compound	space group	system	theory	remark	result	measured
AlBP2	P3m1	on the lattice of GaBP2	PET-OMat-S (machine-learned potential)	without LO-TO splitting	highest zone-center phonon 725 cm-1	-
Pt2SiGe3	P3m1	-	r2SCAN+rVV10	-	formation energy -0.1 eV/atom	-
VMnIrNi intermetallic	Pmmm	+1% uniaxial strain along [100]	r2SCAN+rVV10	doubtful	density of states within about 0.2 eV of the Fermi level 0.780 states/eV per atom; mean Fermi velocity 3.239 10⁵ m/s; spin polarisation near the Fermi level -35.35 %; largest spin moment on one atom 3.370 μB; energy relative to the unstrained cell 0.678 meV/atom; uniaxial stress, positive in tension 1.702 GPa	-
Ta3NbW4 intermetallic	Cmmm	-	HSE06 hybrid DFT	doubtful: it includes the strain energy of another functional's geometry	formation energy -0.1 eV/atom	-
NiPt2Cu2Ga intermetallic	P2/m	-	DFT-LDA	doubtful: it includes the strain energy of another functional's geometry	energy of mixing from Ni3Cu2Ga and Pt3Cu2Ga in the Cmmm structure -11.77 meV/atom	-
BaPdSnSi2	I4mm	+4.5% shear strain between [001] and [110]	MACE-MPA-0 (machine-learned potential)	-	lowest optical phonon at the zone centre (negative if imaginary) 79.79 cm⁻¹	-
beryllium cadmium selenide (BeCd3Se4)	I-42m	-	PET-MAD-S 1.6 (machine-learned potential)	-	volume 25 Å³/atom	-
Ba4Zn2As3P	Cm	-	HSE06 hybrid DFT	-	computed band gap 1.2 eV	-
rocksalt indium(III) phosphide	Fm-3m	-2.25% uniaxial strain along [111]	DFT-LDA	-	volume 20 Å³/atom	unstrained InP (F-43m): volume 25.03 Å³/atom (diffraction)
TiAuAg2	I4/mmm	-	HSE06 hybrid DFT	doubtful: it relaxed to a cell whose proportions differ from the given one's by over 8%	formation energy -0.1 eV/atom	-
Zr2Cu2Si2AsP	P4mm	-	PET-OMat-S (machine-learned potential)	without LO-TO splitting	highest zone-center phonon 306 cm-1	-
beta-YDS	-	+2% biaxial strain in the (001) plane, other dimensions held	r2SCAN meta-GGA	-	lowest optical phonon at the zone centre (negative if imaginary) 111.0 cm⁻¹; mean electronic relative permittivity 3.050; long-wavelength refractive index (mean over directions) 1.746	unstrained Y2Si2O7 (phase not stated): refractive index 1.744 (at 589 nm, greatest principal value)